Computed values

formula; space group; system; theory; remark; highest-frequency Γ mode without LO–TO splitting [cm^-1]; measured
CaO6SnTi2; Amm2, orthorhombic; -; GGA-PBE; without LO-TO splitting; 807; -
AsGa; -; -1% uniaxial deformation along [001]; GGA-PBE; without LO-TO splitting; 259; unstrained AsGa (F-43m): highest zone-centre phonon 268.2 cm⁻¹ (far-infrared ellipsometry)
N2OSiTi; Cc, monoclinic; -0.5% uniaxial deformation along [001]; GGA-PBEsol; without LO-TO splitting; 947; -
Ag3In; P-3m1; -2.4% biaxial strain in the (0001) plane; LDA; without LO-TO splitting; 191; -
AsBGaSb; R3m, rhombohedral; -; GGA-PBEsol; without LO-TO splitting; 718; -
CuPt-ordered Ga0.5Al0.5As; R3m, rhombohedral; +3.6% uniaxial deformation along [0001]; GGA-PBEsol; without LO-TO splitting; 347; -
NbSiC2; P63mc; -; GGA-PBEsol; without LO-TO splitting; 706; -
SSe2; C2, monoclinic; -1% equibiaxial strain in (001); PBE+D3(BJ); without LO-TO splitting; 302; -
AlLu2O6Sc; I4/m, tetragonal; -; SevenNet-0 (machine-learned potential); without LO-TO splitting; 807; -
AgBiCs2F6; Fm-3m, cubic; -; LDA; without LO-TO splitting; 469; -
I4Sn; P-43m, cubic; -; rev-vdW-DF2; without LO-TO splitting; 191; -
anti-Ruddlesden-Popper Ca4OSb2; -; -3% equibiaxial strain in (001); PET-OMat-S (machine-learned potential); without LO-TO splitting; 393; -